Simulation summary

1. NiCu4Al5 (No. 12): isotropic Eliashberg theory in r²SCAN T_c (isotropic Migdal–Eliashberg) 0.0 K
2. Y3Zn2Al2Ge4As (No. 160): r²SCAN ΔE_f -0.65 eV/atom
3. In3HfO6 (No. 148): r²SCAN photon-energy span of the optically clear window above the lowest-lying plasmon mode 0.00 eV, hyperbolic window width ΔE 0.00 eV, chroma C* 5, lightness in CIE L*a*b* colour space 29, CIELAB a* -1, b* value -5
4. skippenite (Bi2TeSe2) (R-3m): r²SCAN+rVV10 ρ 7.55 g/cm^3, decomposition energy ΔE_d (compound minus competing phases) 41 meV per atom, cohesive energy 2.95 eV/atom; vs measured: density = 7.94 g/cm³ (tetradymite structure, from X-ray cell)
5. CaCu2O3 (No. 59): r²SCAN+U+rVV10 largest atomic magnetic moment 0.60 Bohr magnetons, magnetization 0.00 T, E(lowest non-FM order) − E(FM) -124 meV per magnetic atom; vs measured: ordered moment = 0.2 μB (orthorhombic pseudo-ladder, single crystal, for Cu, neutron diffraction)
6. Ω-U2Mo: r²SCAN+rVV10 Fermi-level density of states 1.334 per eV per atom
7. Li3Ti8Co3Ni6Sn8 (R3m): r²SCAN+rVV10 mean atomic volume 15.2 Å³ per atom
8. LiPd2Al4 (No. 160): r²SCAN, for the best-conducting or the mean polarisation lowest plasmon excitation energy (polarization-averaged or polarized along the best-conducting direction) 16.17 eV
9. Rh2B (No. 60), spin-orbit: if heavy: r²SCAN Allen-Dynes logarithmic average frequency ω_ln (r2SCAN, any SOC correction included) 14.7 meV, clean-limit London penetration depth (r2SCAN, with any spin-orbit correction) 60 nm, coherence length ξ of the defect-free superconductor from r2SCAN, with any correction for spin-orbit interaction 730 nm, electron–phonon coupling constant times mean square phonon energy (r2SCAN, including any spin–orbit correction) 263 meV²
10. Y2Cr2O7 (No. 88): HSE06 (remark: without spin-orbit coupling) hole Fermi surface complexity factor (HSE06) 2.6, smallest principal hole effective mass (HSE06) 3.60 m0, maximum effective mass of holes over all directions with the HSE06 hybrid functional 5.89 m0, minimum same-k energy spacing between the topmost valence band and the next near the valence band maximum in HSE06 0.00 eV
11. K3NaGa4O8 (No. 14): HSE06 computed energy band gap 4.86 eV
12. Sr3Ir (Cmcm): G0W0@r²SCAN G0W0 electron lifetime at 2 eV 3.8 fs, electron IMFP at 2 eV (G0W0) 1.0 nm, electron IMFP at 5 eV (G0W0) 0.3 nm, G0W0 hole lifetime at 2 eV 5.5 fs, inelastic mean free path (IMFP) of 2 eV holes from G₀W₀ 0.5 nm
13. Ni8Ge3O12(AsO4) (No. 6): r²SCAN shear modulus of elasticity 69 GPa, Young's modulus of elasticity 186 GPa
14. K2PrSbS4 (No. 8): r²SCAN+rVV10 (remark: 4f moments left out) magnetization M 0.00 μ_B/atom
15. Ti3B2N2 (No. 166): anisotropic Eliashberg theory in r²SCAN T_c (anisotropic Eliashberg, r2SCAN) 2.7 K
16. SiI2 (No. 166): HSE06, on the structure from r²SCAN+D4 HSE06 electronic dielectric constant 7.37